Calculated properties

formula; space group; case; theory; remark; net spin moment [Bohr magnetons per atom]; measured
LaLuNi2O6; Imm2; spins ferromagnetic; PBE; -; 0.2; -
SnVS4; No. 10; -; rVV10; not the ground state; 0.0; -
FeCoSn2; P6/mmm; +3.6% biaxial strain in the (0001) plane; PBE; -; 0.5; -
dimanganese antimonide (Mn2Sb); No. 129; (100)-layered antiferromagnetic order; WC; -; 0.0; Mn2Sb (P4/nmm): saturation moment per atom = 0.627 μB (0 K, absolute saturation)
ordered Hf0.5Ti0.5VO4; No. 6; under biaxial strain of -2% in the (001) plane; PBEsol; -; 0.2; -
Co3RuSi4; No. 146; uniaxial [1-100] strain of -4.5%, laterally clamped; PBEsol; -; 0.1; -
Ni3Ba2ScO7; No. 47; P = 8 GPa; PBEsol; -; 0.1; -
MnFe4Pd2Ni3; P4mm; -; r²SCAN; -; 1.9; -
NiAs-type iron monotelluride; -; -; r²SCAN; -; 1.0; -
Ba2TiRuO6; Pmm2; +2.25% shear strain between [010] and [100]; PBEsol; -; 0.0; -
Ga3PbCo3Mn; No. 146; under biaxial strain of +2% in the (0001) plane; PBEsol; -; 0.6; -
HfTi2VO8; Pm; -; PBEsol; -; 0.1; -
AgTi3; No. 221; under biaxial strain of +2% in the (001) plane; PBE; doubtful; 0.3; -
Mn5Na7O12; No. 5; -; PBE+U; -; 0.8; -
Ni2Fe; No. 69; -; PBE; -; 1.3; Ni2Fe (alloy, Fm-3m): saturation moment per atom = 1.444 μB (2 K, SQUID)
Sn2CoAu5; No. 25; P = 2.5 GPa; r²SCAN; -; 0.2; -
cesium trichlorocobaltate(II) (CsCoCl3); No. 194; P = 1 GPa; PBEsol; -; 0.6; -
NiPtCo2; No. 65; -; PBEsol; -; 1.1; -
Ni2CoFe2; No. 107; -; PBEsol; doubtful; 1.6; -
RuGdSr2O6; No. 14; -; PBE+U; -; 0.0; -
Al4FeHgSe8; No. 216; -; PBE; -; 0.3; -
K2Ag4Fe2O5; P21/c; -; r²SCAN; -; 0.0; -
CoRu; No. 8; -4.5% strain applied along the [001] axis; PBEsol; -; 0.1; -
Cu3Sr2O4Br2; No. 139; +1% strain applied along the [001] axis; r²SCAN; -; 0.1; -
BaMnSbBi; I4/mmm; -; LDA; -; 0.0; -
CoMnSeTe; No. 156; uniaxial [0001] strain of +1.5%, laterally clamped; PBEsol; -; 0.8; -
vanadium(IV) telluride (VTe2); -; 2D form; LDA (VWN); -; 0.3; -
TiMo2NbO8; C2/m; -; PBE; not the ground state; 0.2; -
MnAlPb; P4/nmm; -; PBE; -; 0.8; -
stannite copper manganese tin selenide; -; keeping the Cu2HgSnSe4 lattice; PBEsol; -; 0.6; -
ReMo3S8; No. 187; under biaxial strain of +2% in the (0001) plane; PBE+D3(BJ); -; 0.0; -
ordered Ba0.5Sr0.5V2O4; No. 4; -; PBE+U; -; 0.6; -